DFT results

* trigonal Dy2CoP2 (P-3m1): PBE mean atomic volume 19.1 Å3/atom
* rock-salt YSb (Fm-3m): AM05 mean atomic volume 28.7 Å3/atom [experiment: volume = 29.28 Å³/atom (diffraction)]
* InYAs2N4 (P-4m2): PET-OMAD-S (machine-learned potential) mean atomic volume 12.9 Å3/atom
* ScBN2 (P3m1): r²SCAN mean atomic volume 10.2 Å3/atom
* CdTe: CHGNet 0.3.0 (machine-learned potential) mean atomic volume 36.5 Å3/atom [experiment: volume = 34.01 Å³/atom (diffraction)]
* spinel NiCr2O4 (Fd-3m): MACE-MPA-0 (machine-learned potential) mean atomic volume 10.7 Å3/atom [experiment: volume = 10.24 Å³/atom (302 K, diffraction)]
* tetragonal InAgO (P-42m): PBEsol mean atomic volume 19.7 Å3/atom
* LiCl (P63mc), at 1 GPa: PET-MAD-S 1.6 (machine-learned potential) mean atomic volume 19.8 Å3/atom [experiment: LiCl (Fm-3m) at ambient pressure: volume = 17.00 Å³/atom (diffraction)]
* orthorhombic MgZn2O3 (Imm2): PBE mean atomic volume 12.3 Å3/atom
* Sr2NF (R-3m): PBE mean atomic volume 19.5 Å3/atom
* 24R-SiC, (0001) biaxial strain, ε = -3%: Tersoff (force field) mean atomic volume 9.8 Å3/atom [experiment: unstrained SiC (24-layer polytype, R3m): volume = 10.37 Å³/atom (diffraction)]
* Sn5SSe2Te2 (Imm2), +3% biaxial strain in the (100) plane: PET-OMat-S (machine-learned potential) mean atomic volume 30.8 Å3/atom